DFT results

compound & space group & system & functional & remark & result & measured \\
\hline
TaW$_{5}$ & Cmmm & - & LDA & - & density of states within about 0.2 eV of the Fermi level 0.382 states/eV per atom & - \\
Fr2CuAgSO3 & Cm & - & HSE & - & density 5.083 g/cm³; mean distance to the nearest neighbour 2.184 Å; lattice constant a 12.54 Å; lattice constant b 6.115 Å; lattice constant c 5.953 Å; β of the conventional cell 93.78 ° & - \\
PbSiGe$_{6}$ & I-4 & (001) biaxial strain, ε = +1% & r²SCAN & - & strain normal to the (001) plane -0.760 % & - \\
Ba$_{2}$AgO$_{2}$F & R-3m & - & LDA+U & doubtful: differences from other cells or methods may come from unequal k-meshes, smearings or other settings & theoretical smallest direct gap 2.719 eV & - \\
Hf2AlSiGe & Imm2 & - & HSE & - & bulk modulus 137 GPa & - \\
PtPdSe4 & C2/m & -0.75% biaxial strain in the (100) plane & r²SCAN+D3(BJ)-ATM & - & volume 20.4 Å³ per atom & - \\
ScIn$_{2}$AlN$_{4}$ & Cmmm & under an applied pressure of 4.5 GPa & GGA-PBEsol & - & volume 11.0 Å³ per atom & - \\
Fe$_{2}$Co$_{3}$Sn & P-3m1 & - & HSEsol & - & transverse speed of sound in a polycrystal 3.404 km/s; elastic Debye temperature 485.9 K & - \\
L12 Pd$_{3}$Sn & Pm-3m & - & MACE-MPA-0 (machine-learned potential) & - & volume 16.7 Å³ per atom & volume 15.71 Å³/atom (diffraction) \\
Sc2S3 & C2/c & - & HISS+SOC & - & theoretical band gap 2.38 eV & Sc2S3 (Fddd): band gap 2.8 eV \\
inverse perovskite Ti$_{3}$InC & - & - & HSE & - & density of states within about 0.4 eV of the Fermi level 0.468 states/eV per atom & - \\
Ba$_{2}$TiZrO$_{6}$ & Amm2 & - & GGA-PBEsol & - & elastic Debye temperature 520.2 K & - \\